Simulation summary

[r²SCAN+rVV10] BaLiKBr4 in P21/m: formation energy = -2.12 eV per atom
[r2SCAN] WTi3Bi6O18 in P1: formation energy = -2.15 eV per atom
[r2SCAN] AlCa3P3 in P21/c: formation energy = -1.26 eV per atom
[r²SCAN+U] FeCrP2O8 in P21/m: formation energy = -2.32 eV per atom
[r2SCAN] SnCaLi2S4 in I-42m: formation energy = -1.36 eV per atom
[r2SCAN] IrBa6F in R-3: formation energy = -0.83 eV per atom
[r²SCAN+U] WInO4 in Cmmm: formation energy = -2.08 eV per atom
[r2SCAN] CuBiGe2O6 in C2/c: formation energy = -1.42 eV per atom
[r²SCAN+rVV10] LaPmO2Br2 in P4mm: formation energy = -3.28 eV per atom
[r2SCAN] SnAg6Ca2 in C2/m: formation energy = -0.24 eV per atom
[r2SCAN] Mo8VNb3 in Immm: formation energy = -0.11 eV per atom
[r2SCAN] CuY in Cmcm: formation energy = -0.23 eV per atom [experimental value: CuY (Pm-3m): formation enthalpy -39 kJ/mol]
[r2SCAN] CrFe2Ru in P4/mmm: formation energy = 0.10 eV per atom
[r2SCAN] Rh2ScY in P4/mmm: formation energy = -0.95 eV per atom
[r2SCAN] Zn8Mn in I4/mmm: formation energy = -0.02 eV per atom
[r²SCAN+U] MoInMgO4 in Imma: formation energy = -2.23 eV per atom
[r²SCAN+U] CoMgO3 in P-1: formation energy = -1.76 eV per atom
[r²SCAN+rVV10] InK2Rb3I6 in C2/m: formation energy = -1.49 eV per atom
[r2SCAN] BiLuRa2O6 in Fm-3m: formation energy = -2.62 eV per atom
[r²SCAN+rVV10] C16H8F4I2N2O2 in P-1: formation energy = -0.19 eV per atom
[r²SCAN+rVV10] In2ScRbCl6 in R-3: formation energy = -1.87 eV per atom
[r²SCAN+U] RuCuF6 in P-1: formation energy = -1.96 eV per atom
[r²SCAN+rVV10] HfAgTlSe2S in P21/m: formation energy = -1.00 eV per atom
[r2SCAN] In5Au3Sr2 in Cmc21: formation energy = -0.59 eV per atom